Computed values

Crystal, Symmetry, Method, Remark, Result, experiment
HgMg4S3Se2, R3m, MACE-MPA-0 (machine-learned potential), -, modulus of rigidity (Hill average) 15.44 GPa; VRH-averaged elastic modulus E 41.97 GPa; C11 77.45 GPa; C12 38.89 GPa; C13 33.75 GPa; C33 78.96 GPa, -
VTaGe2Si2, C2, SevenNet-0 (machine-learned potential), -, modulus of rigidity (Hill average) 57.56 GPa; VRH-averaged elastic modulus E 154.3 GPa; ν_H 0.340; polycrystalline longitudinal elastic wave velocity v_l 5.429 km/s; polycrystalline shear wave velocity 2.671 km/s; θ_D^el 363.2 K, -
MgZn2S2Se, Imm2, PET-MAD-S 1.6 (machine-learned potential), -, modulus of rigidity (Hill average) 27.27 GPa; VRH-averaged elastic modulus E 71.74 GPa, -
KLaSn2O6, P4/mmm, MACE-MPA-0 (machine-learned potential), -, modulus of rigidity (Hill average) 81.98 GPa; VRH-averaged elastic modulus E 207.5 GPa; C11 268.6 GPa; C12 74.07 GPa; C13 90.92 GPa; C33 279.7 GPa, -
YScN2, P4/mmm, PET-MAD-S 1.6 (machine-learned potential), -, modulus of rigidity (Hill average) 135.8 GPa; VRH-averaged elastic modulus E 318.2 GPa; C11 338.7 GPa; C12 74.99 GPa; C13 70.04 GPa; C33 346.9 GPa, -
zinc oxide (ZnO), P42/mnm, SevenNet-l3i5+D3(BJ) (machine-learned potential), -, modulus of rigidity (Hill average) 28.21 GPa; VRH-averaged elastic modulus E 78.61 GPa; C11 134.8 GPa; C12 100.9 GPa; C13 115.4 GPa; C33 216.3 GPa, "ZnO (P63mc): Young's modulus 125 GPa (polycrystal, 298 K); ZnO (zincite, P63mc): shear modulus 46.8 GPa (298 K, isotropic average)"
NiCu2Al3, P-3m1, MACE-MPA-0 (machine-learned potential), -, modulus of rigidity (Hill average) 42.28 GPa; VRH-averaged elastic modulus E 115.4 GPa; C11 232.2 GPa; C12 109.6 GPa; C13 84.71 GPa; C33 259.8 GPa, -
PtNi3SiGe3, Pm, MACE-MPA-0 (machine-learned potential), -, modulus of rigidity (Hill average) 53.95 GPa; VRH-averaged elastic modulus E 142.7 GPa; ν_H 0.322; polycrystalline longitudinal elastic wave velocity v_l 4.761 km/s; polycrystalline shear wave velocity 2.438 km/s; θ_D^el 336.5 K, -
PbSi2CGe2, P3m1, PET-MAD-S 1.6 (machine-learned potential), -, modulus of rigidity (Hill average) 46.77 GPa; VRH-averaged elastic modulus E 117.1 GPa; C11 151.3 GPa; C12 48.66 GPa; C13 36.79 GPa; C33 161.7 GPa, -
Ta2Nb2VN5, C2/m, PET-OMAD-S (machine-learned potential), -, modulus of rigidity (Hill average) 116.2 GPa; VRH-averaged elastic modulus E 309.0 GPa; ν_H 0.329; polycrystalline longitudinal elastic wave velocity v_l 6.459 km/s; polycrystalline shear wave velocity 3.259 km/s; θ_D^el 502.5 K, -
Y3TlZnP4, P-43m, SevenNet-0 (machine-learned potential), -, modulus of rigidity (Hill average) 6.34 GPa; VRH-averaged elastic modulus E 18.13 GPa; C11 61.41 GPa; C12 33.72 GPa; C44 3.53 GPa, -
HfTi3VN5, Cm, MACE-MPA-0 (machine-learned potential), -, modulus of rigidity (Hill average) 136.3 GPa; VRH-averaged elastic modulus E 344.6 GPa; ν_H 0.265; polycrystalline longitudinal elastic wave velocity v_l 7.554 km/s; polycrystalline shear wave velocity 4.274 km/s; θ_D^el 659.9 K, -
CdHg3Te4, P-43m, SevenNet-l3i5 (machine-learned potential), -, modulus of rigidity (Hill average) 12.06 GPa; VRH-averaged elastic modulus E 32.33 GPa; C11 42.75 GPa; C12 29.18 GPa; C44 17.73 GPa; ν_H 0.340, -
magnesium metastannate (MgSnO3), Pm-3m, MACE-MPA-0 (machine-learned potential), -, modulus of rigidity (Hill average) 81.13 GPa; VRH-averaged elastic modulus E 208.9 GPa; C11 312.2 GPa; C12 89.83 GPa; C44 65.58 GPa, -
hcp copper, -, GFN1-xTB (tight binding), -, modulus of rigidity (Hill average) 18.64 GPa; VRH-averaged elastic modulus E 51.53 GPa; energy difference ΔE with respect to the I4/mmm phase -15.56 meV/atom; ν_H 0.382; polycrystalline longitudinal elastic wave velocity v_l 3.600 km/s; polycrystalline shear wave velocity 1.573 km/s, "Cu (Fm-3m): longitudinal speed of sound 5.01 km/s (approximate), transverse speed of sound 2.26 km/s (polycrystal, 293 K); Cu (fcc, Fm-3m): shear modulus 46 GPa, Poisson's ratio 0.35 (293 K); Cu (phase not stated): Young's modulus 121 GPa (75 K, storage modulus, DMA reference material)"
In2GaAlO6, P-6m2, MACE-MPA-0 (machine-learned potential), -, modulus of rigidity (Hill average) 77.39 GPa; VRH-averaged elastic modulus E 201.2 GPa; C11 255.0 GPa; C12 135.4 GPa; C13 114.9 GPa; C33 269.2 GPa, -
magnesium bromide (MgBr2), R-3m, LDA, -, modulus of rigidity (Hill average) 12.93 GPa; VRH-averaged elastic modulus E 33.04 GPa; C11 64.09 GPa; C12 18.55 GPa; C13 11.15 GPa, -
CuPt-ordered InGaSb2, R3m, PET-OMAD-S (machine-learned potential), -, modulus of rigidity (Hill average) 22.93 GPa; VRH-averaged elastic modulus E 58.54 GPa; energy difference ΔE with respect to the P3m1 phase -3.93 meV/atom; ν_H 0.277; Vickers hardness (empirical model) 3.462 GPa; polycrystalline longitudinal elastic wave velocity v_l 3.633 km/s, -
Zn2Ta2O7, Fd-3m, MACE-MPA-0 (machine-learned potential), -, modulus of rigidity (Hill average) 71.62 GPa; VRH-averaged elastic modulus E 183.5 GPa; C11 258.7 GPa; C12 79.85 GPa; C44 61.71 GPa; ν_H 0.281, -
NaBiSeTe, P3m1, PET-OMat-S (machine-learned potential), -, modulus of rigidity (Hill average) 4.23 GPa; VRH-averaged elastic modulus E 11.74 GPa; C11 35.51 GPa; C12 32.54 GPa; C13 12.71 GPa; C33 12.57 GPa, -
hexagonal-diamond Ge, P63/mmc, GGA-PBE, doubtful, modulus of rigidity (Hill average) 42.80 GPa; VRH-averaged elastic modulus E 103.4 GPa; C11 118.6 GPa; C12 29.99 GPa; C13 23.60 GPa; C33 140.1 GPa, "Ge (Fd-3m): shear modulus 54.8 GPa, Young's modulus 132 GPa"
half-Heusler ScPtSb, -, GGA-PBE, -, modulus of rigidity (Hill average) 53.91 GPa; VRH-averaged elastic modulus E 139.5 GPa; C11 171.2 GPa; C12 83.69 GPa; C44 61.95 GPa, -
antimony trisulfide (Sb2S3), R-3m, LDA, -, modulus of rigidity (Hill average) 34.41 GPa; VRH-averaged elastic modulus E 86.03 GPa; C11 117.9 GPa; C12 34.72 GPa; C13 37.84 GPa; C33 72.05 GPa, -
In4SbAs3, P-43m, GGA-PBE, -, modulus of rigidity (Hill average) 23.02 GPa; VRH-averaged elastic modulus E 58.97 GPa; C11 65.28 GPa; C12 34.69 GPa; C44 30.27 GPa, -
GaInAlN3, P3m1, PET-OMat-S (machine-learned potential), -, modulus of rigidity (Hill average) 120.2 GPa; VRH-averaged elastic modulus E 298.7 GPa; C11 397.2 GPa; C12 120.8 GPa; C13 65.83 GPa; C33 440.5 GPa, -
NaCuTaNbO6, R3, SevenNet-l3i5 (machine-learned potential), -, modulus of rigidity (Hill average) 50.22 GPa; VRH-averaged elastic modulus E 135.8 GPa; C11 241.1 GPa; C12 132.7 GPa; C13 110.6 GPa; C33 199.0 GPa, -
CdI2-type hafnium disulfide, -, PET-OMAD-S+D3(BJ) (machine-learned potential), -, modulus of rigidity (Hill average) 33.06 GPa; VRH-averaged elastic modulus E 81.13 GPa; C11 143.0 GPa; C12 27.77 GPa; C13 21.59 GPa; C33 58.53 GPa, -
NbMo3N4, C2/m, PET-MAD-S 1.6 (machine-learned potential), -, modulus of rigidity (Hill average) 169.5 GPa; VRH-averaged elastic modulus E 424.8 GPa, -
rhombohedral barium titanate, R3m, GGA-PBEsol, -, modulus of rigidity (Hill average) 60.39 GPa; VRH-averaged elastic modulus E 155.9 GPa; C11 268.2 GPa; C12 79.67 GPa; C13 42.99 GPa, "BaTiO3 (P4mm): Young's modulus 110 GPa (ceramic, poled); BaTiO3 (tetragonal, P4mm): shear modulus 67 GPa (polycrystal, 293 K)"
GaAlSbBi, Pmm2, SevenNet-0 (machine-learned potential), -, modulus of rigidity (Hill average) 13.52 GPa; VRH-averaged elastic modulus E 36.49 GPa; ν_H 0.349; polycrystalline longitudinal elastic wave velocity v_l 3.237 km/s; polycrystalline shear wave velocity 1.558 km/s; θ_D^el 164.5 K, -
tungsten triselenide (WSe3), Pm-3m, PET-MAD-S 1.6 (machine-learned potential), -, modulus of rigidity (Hill average) 22.41 GPa; VRH-averaged elastic modulus E 61.45 GPa; C11 176.1 GPa; C12 31.06 GPa; C44 7.31 GPa, -
cubic HfO2, Fm-3m, GGA-PBEsol, -, modulus of rigidity (Hill average) 116.2 GPa; VRH-averaged elastic modulus E 304.0 GPa; energy difference ΔE with respect to the Pca21 phase 51.15 meV/atom; ν_H 0.308; polycrystalline longitudinal elastic wave velocity v_l 6.204 km/s, "HfO2 (P21/c): shear modulus 109.2 GPa (powder, sonic resonance at room temperature); HfO2 (monoclinic, P21/c): Young's modulus 240 GPa (298 K); HfO2 (phase not stated): Poisson's ratio 0.25 (bulk value)"